Pb₃Se₂Te in P-3m1, +1.5% (0001) biaxial strain by GFN1-xTB (tight binding) (remark: without LO-TO splitting) → ω_max(Γ) 183 1/cm
Al₂O₃ in R3m, +1.5% (0001) biaxial strain, out-of-plane dimension fixed by DFT (PBEsol) (remark: without LO-TO splitting) → ω_max(Γ) 780 1/cm; vs experimental value: unstrained Al2O3 (corundum, R-3c): highest zone-centre phonon 751 cm⁻¹ (ceramic, Raman backscattering)
MoTaO₄ in P-42₁m by PET-OMat-S (machine-learned potential) (remark: doubtful: it relaxed to a cell whose proportions differ from the given one's by over 8%; without LO-TO splitting) → ω_max(Γ) 802 1/cm
TiAl3 in P4/mmm by DFT (PBE) (remark: without LO-TO splitting) → ω_max(Γ) 277 1/cm
ZrTi3Si4 in Pmm2 by PET-OMat-S (machine-learned potential) (remark: without LO-TO splitting) → ω_max(Γ) 386 1/cm
Cu₃MgS₃Se in Pm by PET-MAD-S 1.6 (machine-learned potential) (remark: without LO-TO splitting) → ω_max(Γ) 370 1/cm
TiW2 in Fmmm by EAM (force field) (remark: without LO-TO splitting) → ω_max(Γ) 266 1/cm
Sn₂SrCaO₆ in Pmm2 by MACE-MPA-0 (machine-learned potential) (remark: without LO-TO splitting) → ω_max(Γ) 721 1/cm
NbP in I4₁md, -3% (110) biaxial strain, out-of-plane dimension fixed by PET-OMat-S (machine-learned potential) (remark: without LO-TO splitting) → ω_max(Γ) 430 1/cm; vs experimental value: unstrained NbP (I41md): highest zone-centre phonon 391 cm⁻¹ (single crystal, Raman at room temperature)
ZnMg₂O₃ in P-3m1, uniaxial ε_[0001] = -3%, ε⊥ = 0 by DFT (PBEsol) (remark: without LO-TO splitting) → ω_max(Γ) 633 1/cm
CdZnSi2O6 in R3 by MACE-MPA-0 (machine-learned potential) (remark: without LO-TO splitting) → ω_max(Γ) 749 1/cm
wurtzite GaN in P6₃mc, +1.5% (0001) biaxial strain, out-of-plane dimension fixed by GFN1-xTB (tight binding) (remark: without LO-TO splitting) → ω_max(Γ) 448 1/cm; vs experimental value: unstrained GaN (P63mc): highest zone-centre phonon 692 cm⁻¹ (300 K, inelastic x-ray scattering)
La3BiAl2O9 in P4/mmm by PET-OMat-S (machine-learned potential) (remark: without LO-TO splitting) → ω_max(Γ) 802 1/cm
Ga₄Te₂SeS in Pm by MACE-MPA-0 (machine-learned potential) (remark: without LO-TO splitting) → ω_max(Γ) 304 1/cm
NiAl2 in P-3m1 by DFT (PBEsol) (remark: doubtful: differences from other cells or methods may come from unequal k-meshes, smearings or other settings; without LO-TO splitting) → ω_max(Γ) 363 1/cm
GeBi₂S₂Te₂ in Imm2 by PET-OMat-S (machine-learned potential) (remark: without LO-TO splitting) → ω_max(Γ) 321 1/cm
Ag4AsF in R-3m by PET-MAD-S 1.6 (machine-learned potential) (remark: without LO-TO splitting) → ω_max(Γ) 310 1/cm
Al₃InAsSb₃ in Cm by PET-OMat-S (machine-learned potential) (remark: without LO-TO splitting) → ω_max(Γ) 332 1/cm
Cu3N in Pm-3m, -3.6% uniaxial strain along [001], other dimensions held by AM05 (remark: without LO-TO splitting) → ω_max(Γ) 830 1/cm; vs experimental value: Cu3N (cubic anti-ReO3, Pm-3m): highest zone-centre phonon 629.1 cm⁻¹ (film, FTIR reflectivity and transmissivity)
Zn₃V in Pm-3m by PET-OMat-S (machine-learned potential) (remark: without LO-TO splitting) → ω_max(Γ) 250 1/cm
FeCoPd in Pmm2 by EAM (force field) (remark: without LO-TO splitting) → ω_max(Γ) 265 1/cm
AuTlTe2 in I-4m2, -1.5% biaxial strain in the (001) plane by DFT (PBEsol) (remark: without LO-TO splitting) → ω_max(Γ) 139 1/cm
ScCo4Si in P-6m2 by MACE-MPA-0 (machine-learned potential) (remark: without LO-TO splitting) → ω_max(Γ) 404 1/cm
ZnCdTe₂ in P-4m2 by DFT (PBE) (remark: without LO-TO splitting) → ω_max(Γ) 159 1/cm